- antifluorite sodium selenide: GW (G0W0 from PBE) calculated bandgap energy 3.54 eV
- titanium nitride iodide, 2D sheet: MS2 VBM depth below vacuum 5.40 eV
- Li13Sn5 (space group P-3m1), at 6 GPa: SevenNet-0 (machine-learned potential) mean atomic volume 15.7 Å³/atom; vs observed: Li13Sn5 (P-3m1) at ambient pressure: volume = 18.20 Å³/atom (diffraction)
- Sn3ZnO4 (space group Pmm2), -1.5% biaxial strain in the (001) plane: PBE+D3(BJ) (remark: without LO-TO splitting) highest Γ-point phonon frequency 562 1/cm
- rock-salt zinc telluride (space group No. 225): DFT (PBE) single-crystal elastic constant C44 16.35 GPa, polycrystalline Poisson's ratio ν (Hill average) 0.337, isotropic aggregate V_P 3.522 km/s, polycrystalline transverse sound velocity 1.746 km/s, Debye temperature from elastic constants 202.5 K; vs observed: ZnTe (F-43m): Poisson's ratio = 0.3 (isotropic average of measured elastic constants), longitudinal speed of sound = 3.8 km/s (298 K), Debye temperature = 223 K
- B2 YRh (space group No. 221), under 4 GPa pressure: DFT-LDA (remark: doubtful) DOS within ~0.2 eV of E_F 0.508 states/eV per atom, average Fermi velocity 4.925 10⁵ m/s
- Mg3 N4 Sr3 (space group No. 10): DFT (PBEsol) (remark: doubtful: it includes the strain energy of another functional's geometry) formation energy from the elements -0.63 eV atom⁻¹
- As1 Ga1 In1 P1 (space group No. 156), under 3 GPa pressure: HSE06+D3(BJ) calculated direct band gap 0.855 eV
- B4NP2As (space group Amm2): GFN1-xTB (tight binding) (remark: doubtful: the cell is unstable against strain in DFT) Debye temperature from elastic constants 878.4 K
- Cu1 La1 O4 Y1 (space group No. 39): MACE-MPA-0 (machine-learned potential) formation energy from the elements -2.71 eV atom⁻¹
- Si6C5Ge (space group Cm): DFT (PBE) DOS within ~0.4 eV of E_F 0.084 states/eV per atom
- Ni1 Pt2 Ru1 Si2 (space group No. 166), under 10 GPa pressure: DFT-LDA mean atomic volume 12.6 Å³/atom
- hexagonal close-packed zirconium, +2% uniaxial deformation along [11-20], cell otherwise fixed: DFT (PBE) average nearest-neighbor distance 3.196 Å, minimum first-shell coordination distance d_min of Zr 3.196 Å, first-shell Zr bond distance (max.) 3.298 Å
- Ta3AlC2 MAX phase: DFT (PBE) (remark: doubtful: it includes the strain energy of another functional's geometry) formation energy from the elements -0.61 eV atom⁻¹
- Hf1 Se4 Ti1 (space group No. 164), +3% uniaxial deformation along [11-20], cell otherwise fixed: r2SCAN+rVV10 (remark: doubtful: the gap is so narrow that the bands may be crossed or inverted) calculated direct band gap 0.260 eV
- HfO2 (space group Pca21): PW91 E − E(P21/c) 27.12 meV atom⁻¹
- Y3Sc4AlN8 (space group Pmmm): r2SCAN+D3(BJ) lowest ω_opt(Γ) (< 0 if imaginary) 64.08 1/cm
- PtSn4-type IrSn4: SevenNet-0 (machine-learned potential) mean atomic volume 24.0 Å³/atom; vs observed: IrSn4 (I41/acd): volume = 22.66 Å³/atom (diffraction)
- CdZn2O3 (space group I-4m2): DFT (PBE) formation energy from the elements -1.27 eV atom⁻¹
- Ta2Si4C3Ge3 (space group P3m1): rev-vdW-DF2 DOS within ~0.4 eV of E_F 0.375 states/eV per atom
- zinc-blende SiGe: MS2 mean atomic volume 21.4 Å³/atom
- Cd1 O2 Sn1 (space group No. 129), under 3 GPa pressure: DFT-LDA harmonic average of the effective mass of holes over crystal directions 0.768 m0
- titanium dioxide (space group No. 136), constrained to the SnO2 lattice: GW (G0W0 from LDA) calculated direct band gap 2.618 eV; vs observed: unstrained TiO2 (rutile, P42/mnm): smallest direct gap = 3.2 eV
- CoAgSn2 (space group Pmn21): PET-OMat-S (machine-learned potential) lowest ω_opt(Γ) (< 0 if imaginary) 38.85 1/cm